First-principles data

When C$_{6}$H$_{10}$Cl$_{2}$CuN$_{14}$ (P2$_{1}$/c) is calculated with r2SCAN+rVV10, the V/N is 10.7 Å³/atom. When it is measured, the volume is 11.42 Å³/atom (293 K, diffraction).
We ran r2SCAN meta-GGA on CaO$_{12}$Sn$_{4}$Zn$_{3}$ (Im$\bar{3}$) and found that its V/N is 11.5 Å³/atom.
When Nb$_{2}$Se$_{2}$Te$_{4}$W (R3m) is calculated with r2SCAN+rVV10, the V/N is 25.0 Å³/atom.
When Al$_{2}$Ca$_{3}$Zn$_{3}$ (Pnma) is calculated with r2SCAN meta-GGA, the V/N is 23.3 Å³/atom.
When La4RuAg (C2/c) is calculated with r2SCAN meta-GGA, the V/N is 32.9 Å³/atom.
When Li3Cd2RhO6 (C2/m) is calculated with r2SCAN meta-GGA, the V/N is 10.8 Å³/atom.
When BeH$_{4}$Ra (Ama2) is calculated with r2SCAN meta-GGA, the V/N is 14.5 Å³/atom.
We ran r2SCAN meta-GGA on OPtSc$_{3}$ (Cmcm) and found that its V/N is 16.5 Å³/atom.